crystal, symmetry, case, theory, result, expt.
delafossite CoO₂Pt, -, -, DFT-r2SCAN, lattice parameter along the a axis 2.824 angstrom; lattice constant c 17.84 angstrom; density 11.56 g/cm3; average nearest-neighbor distance ⟨d_NN⟩ 1.924 angstrom, "a = 2.82, c = 17.8 Å (delafossite)"
tetragonal NbAsO₅ (niobium oxide arsenate), "P4/n, tetragonal", -, DFT-r2SCAN, lattice parameter along the a axis 6.570 angstrom; lattice constant c 4.082 angstrom; density 4.672 g/cm3; average nearest-neighbor distance ⟨d_NN⟩ 1.702 angstrom, -
orthorhombic CaO₄Ti₂, "Cmcm, orthorhombic", -, DFT-r2SCAN, lattice parameter along the a axis 3.074 angstrom; cell parameter along the b axis 9.698 angstrom; lattice constant c 10.03 angstrom; density 4.438 g/cm3; average nearest-neighbor distance ⟨d_NN⟩ 2.044 angstrom; mean Ca–neighbor distance (6 nearest neighbors) 2.359 angstrom, "a = 3.136, b = 9.727, c = 9.976 Å (diffraction, on the paper's own axes)"
FrAgCu2Se2, C2/m, +1% biaxial strain in the (010) plane, DFT-r2SCAN, lattice parameter along the a axis 10.03 angstrom; cell parameter along the b axis 5.309 angstrom; lattice constant c 7.356 angstrom; density 5.223 g/cm3; average nearest-neighbor distance ⟨d_NN⟩ 2.564 angstrom; shortest bond length from Se to its first coordination sphere 2.278 angstrom, -